- Cd₂MgS₂Te (space group P3m1, No. 156): PET-MAD-S 1.6 (machine-learned potential) volume 27.5 Å3/atom
- scandium ruthenium germanide (Sc₆Ru₅Ge) (space group Immm, No. 71): r2SCAN volume 16.6 Å3/atom
- GaSr₂GeN (space group P2₁/m, No. 11): PBEsol volume 22.8 Å3/atom
- rubidium rhenium chloride (Rb₂ReCl₆) (space group Fm-3m, No. 225): PBEsol (remark: not the ground state) volume 27.3 Å3/atom
- lutetium zirconium oxide (Lu₂ZrO₅) (space group Cmcm, No. 63): r2SCAN volume 14.9 Å3/atom
- cubic ReO₃: GAM volume 13.3 Å3/atom [measured: volume = 13.02 Å³/atom (diffraction)]
- YNbSi (space group P4/nmm): PBEsol volume 20.2 Å3/atom
- Sn5CdTe5Se (space group Cm): PBEsol volume 29.4 Å3/atom
- ordered Ta₀.₂₅Nb₀.₇₅Co₂Ga (space group Pm-3m, No. 221): PBEsol volume 12.7 Å3/atom
- Mg-In-Sn compound Mg₅In₂Sn₂ (space group C2/m, No. 12): PBEsol volume 23.9 Å3/atom
- Mo2SSeTe2 (space group Cm): PET-MAD-S 1.6+D3(BJ) (machine-learned potential) volume 22.2 Å3/atom
- Y6Sn3N2 (space group I4/mmm): r2SCAN volume 24.9 Å3/atom
- MgH2OCl2 (space group Pnma): MACE-MPA-0 (machine-learned potential) volume 16.1 Å3/atom
- rhodium indium selenide (Rh₄InSe₈) (space group F-43m, No. 216): MACE-MPA-0 (machine-learned potential) volume 23.8 Å3/atom
- tungsten chromium boride (WCrB₂) (space group I4₁md, No. 109): PET-OMat-S (machine-learned potential) volume 9.5 Å3/atom
- CdBeGe₂As₄ (space group I-4, No. 82): r2SCAN volume 22.5 Å3/atom
- beryllium copper iodide (BeCu₂I₄) (space group I-42m, No. 121): PBEsol volume 28.2 Å3/atom
- silver tantalum sulfide (AgTaS₃) (space group Cmcm, No. 63): PET-OMAD-S (machine-learned potential) volume 17.9 Å3/atom [measured: volume = 18.39 Å³/atom (diffraction)]
- CoAu3Ni3 (space group Imm2): EAM (force field) volume 13.7 Å3/atom
- Li₃SbNi₂O₆ (space group C2/m, No. 12): r²SCAN+rVV10 volume 9.2 Å3/atom [measured: volume = 9.40 Å³/atom (298 K, diffraction)]
- Mo3WSb6 (space group Cm): r2SCAN volume 21.3 Å3/atom
- hafnium titanium cobalt antimonide (Hf₃Ti₃CoSb₂) (space group P-62m, No. 189): PBEsol volume 18.5 Å3/atom
- Ca₂NF (space group Fd-3m, No. 227): r2SCAN volume 15.3 Å3/atom
- BaSb₂Al₂O₇ (space group R32, No. 155): r2SCAN volume 17.2 Å3/atom
- Hf2AlN (space group R-3m): PBEsol volume 15.5 Å3/atom
- ordered Cd₀.₂₅Zn₀.₇₅Se₀.₂₅Te₀.₇₅ (space group Cm, No. 8): r2SCAN volume 28.6 Å3/atom
- VO2 (space group I41/amd): PBEsol volume 10.6 Å3/atom [measured: VO2 (P21/c): volume = 9.84 Å³/atom (diffraction)]
- ordered Cu₂CdGeSe₀.₅S₀.₅Te₃ (space group Cm, No. 8): PBEsol volume 26.0 Å3/atom
- HC₂N₃ (space group Cmc2₁, No. 36): r²SCAN+D3(BJ)-ATM volume 5.7 Å3/atom
- tungsten aluminum nitride (WAlN₂) (space group P3m1, No. 156): PET-OMAD-S (machine-learned potential) volume 11.1 Å3/atom
- Ti-Co-Ni compound Ti₄CoNi₃ (space group Amm2, No. 38): EAM (force field) volume 14.3 Å3/atom
- ordered NbSe₀.₇₅S₁.₂₅ (space group Cm, No. 8): r²SCAN+rVV10 volume 20.6 Å3/atom